| compound | symmetry | functional | volume [Å³ per atom] | lab value |
|---|---|---|---|---|
| triclinic C₁₂H₂₆N₆O₈ | P1̄ | r²SCAN+rVV10 | 7.8 | volume = 8.24 Å³/atom (100 K, diffraction) |
| monoclinic NiCs₃Cl₅ | C2/m | r²SCAN+U+rVV10 | 33.0 | - |